{"compound": "CrS", "space_group": "Fm-3m", "method": "DFT (r2SCAN)", "average volume per atom [A^3/atom]": 16.1, "observed": "CrS (P63/mmc): volume 14.81 Å³/atom (diffraction)"}
{"compound": "Pa3ZrS4", "space_group": "Pm-3m", "method": "DFT (r2SCAN)", "D_calc [g/cm^3]": 9.42, "formation energy with respect to competing phases [meV atom⁻¹]": 37, "cohesive energy of the solid [eV per atom]": 6.31, "electronic density of states at the Fermi level N(EF) [per eV per atom]": 1.02}
{"compound": "KTeO3", "space_group": "R3", "method": "r2SCAN+rVV10", "E_f [eV per atom]": -1.41}
{"compound": "Ba2Mg14Ru3", "space_group": "R-3m", "method": "DFT (r2SCAN)", "E_f [eV per atom]": -0.03}
{"compound": "ScRe4Al8", "space_group": "I4/mmm", "method": "DFT (r2SCAN)", "E_f [eV per atom]": -0.38}
{"compound": "Ru2CuAu", "space_group": "Pmm2", "method": "DFT (r2SCAN)", "net spin moment [μ_B/atom]": 0.00}
{"compound": "RbGeI3 (rubidium germanium iodide)", "space_group": "P2_12_12_1", "method": "r2SCAN+rVV10", "B0 [GPa]": 13}
{"compound": "Mn4Co4NiSn", "space_group": "R-3m", "method": "DFT (PBE)", "D_calc [g/cm^3]": 8.38, "cohesive energy of the solid [eV per atom]": 4.39, "electronic density of states at the Fermi level N(EF) [per eV per atom]": 0.50}
{"compound": "tetragonal PbVO3", "method": "DFT (r2SCAN)", "E_f [eV per atom]": -2.13}
{"compound": "Li6TeS2", "space_group": "Immm", "method": "DFT (PBE)", "net spin moment [μ_B/atom]": 0.00}
{"compound": "TmAg4Al", "space_group": "P63mc", "method": "DFT (r2SCAN)", "D_calc [g/cm^3]": 9.40, "electronic density of states at the Fermi level N(EF) [per eV per atom]": 0.178}
{"compound": "C2H5OCl", "space_group": "P2_1", "method": "r2SCAN+D4", "D_calc [g/cm^3]": 1.33, "formation energy with respect to competing phases [meV atom⁻¹]": 383}